Simulation summary

When SnMgP2 in P-4m2 (temperature: 300) is calculated with Boltzmann equation in PET-MAD, on a structure that the potential relaxed and DFT didn't, the Tr(κL)/3 at room temperature (BTE, ML interatomic potential) is 25.80 W/mK, the highest principal lattice thermal conductivity at room temperature from the Peierls–Boltzmann equation with a machine-learned force field is 29.22 W/mK, the lowest directional lattice thermal conductivity at room temperature from the Boltzmann transport equation with a machine-learning interatomic potential is 18.95 W/mK, the κL,max/κL,min at room temperature (MLIP, BTE) is 1.54, the direction-averaged LTC in the isotopically pure limit at room temperature (MLP-based phonon BTE) is 27.51 W/mK and the phonon ⟨Γ/ω⟩ at room temperature (MLIP, BTE) is 0.70 %. When arsenic pentoxide (As2O5) in P21/c is calculated with HSE06, the V/N is 11.4 A^3/atom. As measured, As2O5 (P212121) has a volume of 12.07 Å³/atom (diffraction). We ran r²SCAN on AuAgSiSe3 in Cc and found that its heat of formation is -0.31 eV per atom. We ran r2SCAN+rVV10 on BiZnSb in P41212 and found that its heat of formation is 0.05 eV per atom. When the (10-2) surface of Ca3Ti4N7 in C2/m is calculated with r²SCAN, the surface energy per unit area is 0.98 J/m2. We ran r²SCAN on the (001) surface of Ag2WO4 in Pnnm and found that its ionisation energy is 6.09 eV. When Sc2BiO in P4/nmm is calculated with Eliashberg theory (on r2SCAN's linear response, with PBEsol's spin-orbit correction), the electron–phonon coupling constant times mean square phonon energy (r2SCAN, including any spin–orbit correction) is 273 meV² and the Allen-Dynes logarithmic average frequency ωln (r2SCAN, any SOC correction included) is 17.8 meV. When RhNi6Li2H9 in P-31m is calculated with r²SCAN, the incompressibility is 159 GPa. We ran r²SCAN on MoRuP8 in P-31c (no spin) and found that its V/N is 15.1 A^3/atom. We ran r²SCAN on SnTiF6 in P1 and found that its optical dielectric constant is 2.96, its lowest zone-centre optical mode frequency is 36 cm-1, its highest phonon frequency at Γ with the non-analytical term correction is 725 cm-1 and its average frequency of the IR-active modes is 69 cm-1. When pyrite iridium oxide is calculated with r2SCAN, quasi-harmonic to first order, the mean linear thermal expansion coefficient at room temperature from r2SCAN is 3.9 10⁻⁶/K, the r2SCAN average linear TEC in the range 300–1000 K is 5.1 10⁻⁶/K, the thermodynamic Gruneisen parameter γth at room temperature from the r2SCAN meta-GGA is 1.20 and the (∂P/∂T)_V at room temperature (r2SCAN) is 3.65 MPa/K. In the lab, IrO2 (P42/mnm) shows a linear thermal expansion coefficient of 1.7 10⁻⁶/K (along c, 300 K). When Mg(BF4)2 in P-3m1 is calculated with r²SCAN, the calculated density is 2.57 g/cm3, the energy relative to the most stable decomposition products is -42 meV/atom and the cohesive energy per atom is 5.21 eV per atom. When MgZn2-type Cd2Ca is calculated with r2SCAN, for the best-conducting or the mean polarisation, the first plasmon energy Ep (best-conducting or mean polarisation) is 8.96 eV. We ran G0W0 from r2SCAN on (C2H6)(CH4)(HCl)2(PBrF2) in P-1 and found that its computed minimum direct G0W0 band gap without excitonic effects is 8.73 eV. When MgPb4SeS4 in I4/m is calculated with r²SCAN, the static dielectric constant is 141.0. When Al3Zn2MgSb3Te3 in P21 is calculated with G0W0 from r2SCAN, the computed Eg,dir − Eg (G0W0, no excitonic effects) is 0.00 eV. We ran r2SCAN+rVV10 on NiCs2Te2 in Cmmm and found that its net magnetization is 0.00 Bohr magnetons per atom. When TaHfC2 in I41/amd is calculated with r²SCAN, the calculated density is 13.58 g/cm3, the energy relative to the most stable decomposition products is 16 meV/atom, the cohesive energy per atom is 8.31 eV per atom and the total density of states (TDOS) at EF is 0.26 per eV per atom. Measurements on Ta0.5Hf0.5C (alloy, rock salt, Fm-3m) find a density of 13.6 g/cm³ (X-ray diffraction). We ran HSE06 on ScAuS2 in R-3m and found that its computed direct band gap is 3.12 eV, its calculated density is 5.53 g/cm3 and its energy relative to the most stable decomposition products is 15 meV/atom. When hafnium oxide (HfO2) in Pbcn (compare: structure) is calculated with RPBE, the GGA-RPBE atomic volume is 12.85 A^3/atom and the RPBE formation energy is -3.271 eV per atom. Experiment gives HfO2 (P21/c) a volume of 11.53 Å³/atom (diffraction) and a formation enthalpy of -1145 kJ/mol (298 K, Barin thermochemical tables). When Be2BaP2 in I4/mmm is calculated with r²SCAN, the V/N is 18.1 A^3/atom. We ran r²SCAN on Ir4Co in I4/m and found that its incompressibility is 332 GPa. When YNiSb in P63mc is calculated with r²SCAN, the V/N is 21.0 A^3/atom. In the lab, YNiSb (F-43m) shows a volume of 20.96 Å³/atom (diffraction). We ran r²SCAN on Sc3Te2Se in R-3m (remark: the magnetic order is undecided) and found that its maximum local magnetic moment is 0.12 μ_B, its saturation magnetisation μ_0M_s is 0.03 T, its magnitude of the spin polarization at the Fermi level is 1 % and its FM stabilisation energy against the most favourable competing order is 2 meV per magnetic atom. When Sn2Rh3TiZr2Li3Ge in Imm2 is calculated with r2SCAN+rVV10, the calculated density is 7.72 g/cm3 and the cohesive energy per atom is 4.97 eV per atom. We ran r²SCAN on RuHfP in P-62m and found that its calculated density is 11.57 g/cm3, its energy relative to the most stable decomposition products is 14 meV/atom, its cohesive energy per atom is 6.52 eV per atom and its total density of states (TDOS) at EF is 0.70 per eV per atom. When Pt2LaO4 in P42/mmc is calculated with r2SCAN, for the best-conducting or the mean polarisation, the first plasmon energy Ep (best-conducting or mean polarisation) is 2.00 eV. When RuRb4F6 in R-3c is calculated with HSE06, the computed electronic band gap is 3.52 eV. When WV2ZnO6 in R3 is calculated with r2SCAN+U, the incompressibility is 90 GPa. When AlGaTe5 in Cm is calculated with r2SCAN+rVV10, the incompressibility is 21 GPa. When HgZnGa4O8 in F-43m (temperature: 300, bands: hse06, carriers: electrons, doping: 19) is calculated with derived from HSE06 and from r2SCAN's bands fitted to HSE06's (with spin-orbit coupling), the computed E_gap with SO coupling is 2.84 eV. We ran HSE06 on scandium disilicate (Sc2Si2O7) in P43212 and found that its computed direct band gap is 6.61 eV.